First-principles data

## WCl6 (Cm, #8)
an optimally tuned hybrid (PBE-based) results
optimally tuned short-range exact-exchange fraction: 36.0 %
Wannier function spread (tuning orbital): 5.08 Å²

## hexagonal Laves phase ZrAl2
r²SCAN results
net magnetization: 0.00 μB per atom

## Li6AsF3 (Cmcm, #63)
r²SCAN results
ρ: 2.69 g/cm³
atomization energy per atom: 3.66 eV atom⁻¹

## La7As2Se6 (Fm-3m, #225)
r²SCAN results
theoretical band gap Eg: 0.00 eV

## PbCu2Sc2O5 (C2/m)
r2SCAN+rVV10 results
ρ: 5.69 g/cm³
atomization energy per atom: 5.69 eV atom⁻¹

## TiRhGe (Pnma, #62)
r²SCAN results
shear modulus of elasticity: 76 GPa
E-modulus: 200 GPa

## Bi2InTe3Cl3 (P31m, #157)
HSE results
theoretical band gap Eg: 2.31 eV

## YbIr3B2 (P6/mmm, #191)
GGA-PBE results
formation energy from the elements: -0.59 eV atom⁻¹

## TaOF3 (R3m, #160)
r2SCAN+rVV10 results
formation energy from the elements: -3.37 eV atom⁻¹

## Ca3Ni9Zn4In2 (Cmmm, #65)
r²SCAN results
ρ: 6.76 g/cm³
energy above the convex hull of competing phases: 25 meV/atom
atomization energy per atom: 3.51 eV atom⁻¹
DOS at the Fermi level: 0.58 per eV per atom

## TiO2(B) (C2/m, #12)
r2SCAN+U results
bulk modulus (K): 198 GPa
shear modulus of elasticity: 67 GPa
E-modulus: 182 GPa
observed: TiO2 (phase not stated): Young's modulus 280 GPa (typical, dense ceramic); TiO2 (rutile, P42/mnm): shear modulus 112.4 GPa (ultrasonic); TiO2 (tetragonal): bulk modulus 206 GPa (polycrystal, 293 K, isotropic average from single-crystal data)

## MoOCl3 (P-42_1m, #113)
r2SCAN+U+rVV10 results
remark: the magnetic order is undecided
highest magnetic moment on any atom: 0.42 μB
magnetization: 0.00 T
energetic preference for ferromagnetism over the lowest-lying alternative ordering: 0.0 meV per magnetic atom

## CaMg7Te16O40 (P222, #16)
r²SCAN results
r2SCAN-calculated ε_inf: 3.84

## RbRuTeO6 (Imma, #74)
r²SCAN results
ρ: 5.25 g/cm³
energy above the convex hull of competing phases: -16 meV/atom
atomization energy per atom: 4.23 eV atom⁻¹

## RbNaO2 (P6_3/mmc, #194)
r²SCAN results
ρ: 3.48 g/cm³
energy above the convex hull of competing phases: 15 meV/atom
atomization energy per atom: 3.02 eV atom⁻¹

## ScB (Pm-3m, #221)
r²SCAN results
ρ: 3.55 g/cm³
energy above the convex hull of competing phases: 664 meV/atom
atomization energy per atom: 5.12 eV atom⁻¹
DOS at the Fermi level: 0.22 per eV per atom

## Zr2Cu8Be9 (R-3m, #166)
r²SCAN results
atomic volume: 10.9 Å³ per atom

## NbPtBe (Pnma)
the learned potential PET-MAD results
relative energy ΔE of the lowest-energy competitor found (crystal = 0, energies and relaxed geometries from the same ML force field): 76 meV/atom

## Al3PSe3 (Pc, #7)
DD-RSH-CAM with spin-orbit coupling results
offset of the lowest direct gap above the band gap calculated with DD-RSH-CAM: 0.00 eV

## Co2H3 (C2/m, #12)
r²SCAN results
atomic volume: 6.1 Å³ per atom

## Ag2PdCl5 (P-1, #2)
r²SCAN results
atomic volume: 23.5 Å³ per atom

## Y(OH)3·H2O (Pmn2_1, #31)
r2SCAN+rVV10 results
net magnetization: 0.00 μB per atom

## BaCu2ZrSe4 (Pma2)
HSEsol results
theoretical smallest valence-to-conduction band separation at the same k-point: 2.25 eV
ρ: 5.08 g/cm³
energy above the convex hull of competing phases: 73 meV/atom

## Cs2AgFeF6 (Fm-3m, #225)
r²SCAN results
ρ: 5.23 g/cm³
energy above the convex hull of competing phases: -30 meV/atom
atomization energy per atom: 4.00 eV atom⁻¹

## FeVO3F (Cc)
r2SCAN+U results
theoretical band gap Eg: 1.25 eV

## CsNbBr3 (P-6m2, #187)
r2SCAN+rVV10 results
atomic volume: 31.3 Å³ per atom

## SrLaFe2O6 (C2)
r²SCAN results
highest magnetic moment on any atom: 3.45 μB
magnetization: 0.00 T
magnitude of the spin polarization at the Fermi level: 0.0 %
energetic preference for ferromagnetism over the lowest-lying alternative ordering: -30 meV per magnetic atom

## RbAgV2Se4 (R-3m, #166)
r²SCAN results
atomic volume: 22.6 Å³ per atom

## vulcanite CuTe (Pmmn, #59)
r²SCAN results
atomic volume: 24.1 Å³ per atom
observed: volume 21.37 Å³/atom (diffraction)

## MnNbO3F (Cc, #9)
a learned potential, on a structure that the potential relaxed and DFT didn't results
MLIP-relaxed volume (no DFT relaxation): 12.12 Å³ per atom
MLIP formation energy (MLIP-relaxed structure, no DFT relaxation): -2.773 eV atom⁻¹
MLIP energy above competing phases (MLIP-relaxed structure, no DFT relaxation): 50 meV/atom

## CsAlI4 (Pnna, #52)
HSEsol results
theoretical smallest valence-to-conduction band separation at the same k-point: 4.33 eV
theoretical fundamental gap including spin–orbit effects: 4.18 eV
ρ: 3.85 g/cm³
energy above the convex hull of competing phases: 17 meV/atom

## MgF2·5H2O (C2/c, #15)
r²SCAN results
r2SCAN-calculated ε_inf: 2.13